Computed values

crystal; symmetry; case; functional; remark; result; experiment
Cd5 Se1 Sn1 Te5; Pm; -; PET-OMat-S (machine-learned potential); -; formation enthalpy -0.35 eV atom⁻¹; -
Ge1 Pb1 Se4 Sr1; Ama2; +3.6% shear strain between [100] and [010]; r2SCAN+rVV10; -; "median photon energy hν for optical transitions 4.510 eV; energy relative to the unstrained structure 1.690 meV atom⁻¹; τ 0.532 GPa"; -
Ba2VO3; C2/m; on the lattice of Sr2VO3; AM05; -; largest local spin magnetic moment μ_spin 2.061 Bohr magnetons; -
La2 Mo1 O6; I-42m; at 12 GPa; WC; -; calculated smallest valence-to-conduction band gap at the same k-point 3.565 eV; La2 Mo1 O6 (I-42m) at ambient pressure: band gap = 3.65 eV (powder, absorption edge from reflection spectrum)
As3 S4 Sb1 Te2; Cm; -; HSE06; -; "calculated smallest valence-to-conduction band gap at the same k-point 1.090 eV; direction-averaged hole mass m_h (harmonic mean) 0.805 m_e"; -
Fe5Ir; Cmmm; at 7.5 GPa; LDA; -; magnetic moment 2.03 μB/atom; -
B2 F8 Ta1; C2/m; -; OFR2; doubtful: it includes the strain energy of another functional's geometry; formation enthalpy -2.23 eV atom⁻¹; -
Al4 Fe5 In1; P4/mmm; -; PBEsol; -; formation enthalpy -0.20 eV atom⁻¹; -
Co7 Mo3 Nb1 W2; R3m; -2.4% biaxial strain in the (0001) plane; PBEsol; -; magnetic moment 0.05 μB/atom; -
Al2 Fe1 Rh1; P4/mmm; on the lattice of FeCoAl2; SCAN+rVV10; -; "density of electronic states g(E) within roughly 0.2 eV on either side of the Fermi level 0.411 states/eV per atom; mean magnitude of the group velocity on the Fermi surface 4.867 10⁵ m/s; spin polarization near the Fermi level -43.13 %; largest local spin magnetic moment μ_spin 0.294 Bohr magnetons"; -
C1 Fe1 Mn2 Zn1; P4/mmm; -; PBEsol; -; volume per atom 10.8 Å³/atom; -
Fe1 Ni3 Pt1; Cmcm; -; PET-OMat-S (machine-learned potential); -; "G_VRH 87.45 GPa; aggregate Young's modulus Y (VRH) 226.4 GPa; Poisson's ratio (Hill) 0.294; longitudinal wave speed c_L in a polycrystal 5.051 km s⁻¹; speed of sound (shear waves, polycrystal) 2.727 km s⁻¹; Debye temperature from elastic constants 395.2 K"; -
Ga2 In1 N5 Sc2; P-1; -; N12; -; volume per atom 10.7 Å³/atom; -
rhombohedral bismuth(III) telluride; -; +2.4% uniaxial strain along [0001]; LDA; -; "energy relative to the unstrained structure 1.969 meV atom⁻¹; axial stress under uniaxial loading (tensile positive) 0.764 GPa"; -
CuRuFeAl; F-43m; -; MACE-MPA-0 (machine-learned potential); -; wavenumber of the lowest-lying optical phonon at the Brillouin zone centre (negative if imaginary) 149.0 cm^-1; -
Al1 Co1 Cu1; I4mm; -; MACE-MPA-0 (machine-learned potential); -; "C44 112.7 GPa; Poisson's ratio (Hill) 0.314; longitudinal wave speed c_L in a polycrystal 5.813 km s⁻¹; speed of sound (shear waves, polycrystal) 3.028 km s⁻¹; Debye temperature from elastic constants 442.9 K"; -
Pt2 Se6 Zr1; C2/m; -1.2% biaxial strain in the (001) plane; evGW0@PBEsol; -; calculated smallest valence-to-conduction band gap at the same k-point 1.196 eV; -
PbHg4S5; I4/mmm; -; r2SCAN+rVV10; -; density of electronic states g(E) within roughly 0.2 eV on either side of the Fermi level 0.251 states/eV per atom; -
Co1 Cu3 In4; P4/mmm; -; PBEsol; -; "density of electronic states g(E) within roughly 0.2 eV on either side of the Fermi level 0.379 states/eV per atom; spin polarization near the Fermi level -26.70 %; largest local spin magnetic moment μ_spin 0.738 Bohr magnetons"; -
Mo2S3 (dimolybdenum trisulfide); P2_1/m; -; PBEsol; -; density of electronic states g(E) within roughly 0.2 eV on either side of the Fermi level 0.433 states/eV per atom; -
AlBrF; P-1; -; vdW-DF; -; volume per atom 24.0 Å³/atom; -
C3 Ta2 Zr2; C2/m; at 3 GPa; r²SCAN; -; "longest center-to-vertex distance in the Zr coordination polyhedron 2.355 Å; ΔV/V_0 -1.335 %"; -
C18H10S4; P-1; -; DD-RSH-CAM; -; calculated band gap 1.96 eV; -
Mo2 O8 Pb1 Sr1; I-4; -1.6% uniaxial strain along [001]; HSE06; -; volume per atom 14.9 Å³/atom; -